With PBEsol, we obtain for Zr2GeSiO8 in Pm a highest zone-centre vibration of the computed cell of 855.3 cm⁻¹.
Calculations on a (001)-oriented CsSbO2 surface in C2/c (film thickness 7.1 Å) with LAK yield an ionization potential of 4.55 eV.
With r2SCAN+rVV10, we obtain for SnSO4 in Pnma a theoretical smallest direct gap of 4.436 eV.
With GFN1-xTB (tight binding), we obtain for a neutral germanium vacancy defect (Vac_Ge) (site 1 of 3) in Ge3Si5 in R3m (32-atom simulation cell) a theoretical gap between filled and empty levels of 0.000 eV.
Calculations on bismuth incorporated on the selenium sublattice (Bi_Se) (site 3 of 3) in Pt3SSe3Te2 in P3m1 (1 of 12 replaced) with PBE+D3(BJ) yield a substitution energy of 0.35 eV.
With r2SCAN, we obtain for a (100)-oriented CsAg3S2 surface in C2/m (film thickness 14.6 Å) an electron affinity of 3.24 eV.
With PET-OMat-S (machine-learned potential), we obtain for a (100)-oriented CoCuGe2 surface in Pmn2_1 (film thickness 7.0 Å) a surface energy of 1.28 J/m².
With LDA, we obtain for fluorine incorporated on the oxygen sublattice (F_O) (next to 3 Ru) in WRu3O8 in R-3 (12.5% F doping) a density of states within about 0.4 eV of the Fermi level of 0.549 states/eV per atom.
With HSE06, we obtain for a (10-10)-oriented w-BN surface (film thickness 8.9 Å) a theoretical band gap of 5.14 eV. When bulk BN (h-BN, P63/mmc) is measured, the band gap is 5.9 eV (approximate).
With Stillinger-Weber (force field), we obtain for Cd4SSeTe2 in Cm a volume of 29.9 Å³ per atom.
Calculations on a sheet of SiS2 in P21/c (1 layer) with PBEsol+D3 yield an ionization potential of 6.48 eV.
Calculations on the (11-20) surface of wurtzite MgTe in P63mc (11.5 Å film) with HSE06 yield a theoretical smallest direct gap of 3.444 eV. When bulk MgTe (β, wurtzite, P63mc) is measured, the band gap is 3.49 eV (direct).
With HSE06, we obtain for CdMgZn2S4 in P3m1 a theoretical widest gap near the Fermi level of 2.869 eV and a theoretical gap between filled and empty levels of 2.869 eV.
Calculations on germanium incorporated on the gallium sublattice (Ge_Ga) (site 1 of 2) in defect chalcopyrite CdGa2Se4 in I-4 (1 of 10 replaced) with r2SCAN yield a lattice constant a of 5.811 Å, a lattice constant c of 10.90 Å, a mean distance from the doped site to its 4 nearest neighbours of 2.546 Å and a change in volume per atom of 0.504 %.
Calculations on Ti3AlO6 in R3 with MACE-MPA-0 (machine-learned potential) yield a bulk modulus of 207 GPa.
With PBE, we obtain for ZrNb2Ga9 in C2/m a volume of 16.7 Å³ per atom.
Calculations on the (110) surface of LaB6 in Pm-3m (8.8 Å film) with PBEsol yield a surface energy of 3.05 J/m².
Calculations on the (010) surface of CuInSSe in Cc (12.2 Å film) with optB88-vdW yield a theoretical smallest direct gap of 0.461 eV. In the lab, bulk CuInSSe (alloy, I-42d) shows a band gap of 1.2 eV.
Calculations on GeSiO4 in I4_1md with LDA (remark: doubtful: it includes the strain energy of another functional's geometry) yield an energy of formation of -2.53 eV per atom.
With optB88-vdW, we obtain for a (010)-oriented Ga2AlAs3 surface in Imm2 (film thickness 12.2 Å) an ionization potential of 5.21 eV.
With PBE, we obtain for CoPd in R-3m a density of states within about 0.4 eV of the Fermi level of 1.251 states/eV per atom, a spin polarisation near the Fermi level of -71.88 % and a largest spin moment on one atom of 1.909 μB. In experiments on CoPd (phase not stated), the ordered moment is 2 μB (for Co, neutron diffraction).
Calculations on a (11-20)-oriented WMoN2 surface in P3m1 (film thickness 4.4 Å) with PBE yield a mean distance to the nearest neighbour of 1.970 Å, a distance between the film's outermost nuclei of 3.208 Å and a shortest distance between two atoms of 1.928 Å.
With PBE, we obtain for Bi substituting for Te in trigonal Te in P3121 (under +1.2% of biaxial strain in the (0001) plane, 1 in 27) a theoretical gap between filled and empty levels of 0.000 eV.
With PBEsol, we obtain for nitrogen incorporated on the carbon sublattice (N_C) (next to 6 Ta) in TiTa3Al2C2 in P3m1 (1 of 8 replaced) a density of states within about 0.4 eV of the Fermi level of 0.344 states/eV per atom.
With PBEsol, we obtain for a (11-20)-oriented 2H-LiNbS2 surface (film thickness 5.0 Å) a work function of 4.35 eV.
With PBE+U, we obtain for a 2D slab of CrOCl a theoretical widest gap near the Fermi level of 1.845 eV and a theoretical gap between filled and empty levels of 1.845 eV.
Calculations on Sc2S3 in C2/m with PBE0 yield a theoretical widest gap near the Fermi level of 2.470 eV and a theoretical gap between filled and empty levels of 2.470 eV. In experiments on Sc2S3 (Fddd), the band gap is 2.78 eV.
Calculations on a (100)-oriented α-NaN3 surface (film thickness 17.7 Å) with optB86b-vdW yield an ionization potential of 5.64 eV.
With PBE, we obtain for Pb2ZrTiO6 in P4mm (remark: doubtful) a mean electron mass of 1.08 electron masses.
Calculations on a (010)-oriented α-V2O5 surface (film thickness 17.5 Å) with PBEsol yield an ionization potential of 6.66 eV.
Calculations on pyrite-type PdSe2 with PBE yield a volume of 20.5 Å³ per atom. Measurements on PdSe2 (Pbca) find a volume of 21.20 Å³/atom (diffraction).
With HSE06@PBE, we obtain for BiSbS3 in Cm a theoretical band gap of 1.22 eV.